Simulation summary

We ran r2SCAN+rVV10 on hexagonal Y2Ni2I (P6_3/mmc) (remark: the magnetic order is undecided) and found that its net magnetic moment μ is 0.03 μ_B/atom.
We ran r2SCAN with independent particles and HSE06's gap, where absorption reaches 1 per μm on ilmenite-type CuVO3 (R-3) (gap: HSE06, wavelength: 589, thickness: 500) (remark: by direct transitions alone, 0.03 eV above the indirect gap) and found that its photon energy at α = 1 × 10⁴ cm⁻¹ is 1.49 eV.
We ran r2SCAN+U on trigonal NiVCl6 (P312) and found that its calculated band-gap energy is 1.07 eV.
When monoclinic SrCuOCl2 (C2/c) is calculated with DFT (r2SCAN), the net magnetic moment μ is 0.00 μ_B/atom.
When PdAuPb (Pnma) is calculated with DFT (r2SCAN), the bulk modulus is 95 GPa.
We ran DFT (r2SCAN) on Mn3GaB (Pm-3m) and found that its formation energy per atom is -0.14 eV atom⁻¹.
When K3AuCl2 (I4/mmm) is calculated with hybrid DFT (HSE06), the calculated smallest direct gap is 3.57 eV.
When tetragonal Fe2NiPtN (P4/mmm) is calculated with DFT (PBE), the cell volume per atom is 11.4 Å³ per atom.
We ran DFT (r2SCAN) on hexagonal ZrCoPb (P-62m) and found that its net magnetic moment μ is 0.00 μ_B/atom.
We ran DFT (r2SCAN) on orthorhombic CeCrB4 (Cmmm) and found that its calculated band-gap energy is 0.00 eV. In experiments on CeCrB4 (Pbam), the band gap is 0 eV (metallic, no gap).
When orthorhombic ScNiSi2 (Cmcm) is calculated with DFT (r2SCAN), the theoretical density is 4.72 g/cm3, the signed distance to the hull of all other phases (positive above) is 97 meV/atom, the E_coh is 5.18 eV atom⁻¹ and the density of states at the Fermi level is 0.59 per eV per atom.
When tetragonal Cs2Au2Sn (I-42d) is calculated with hybrid DFT (HSE06), the calculated smallest direct gap is 0.92 eV.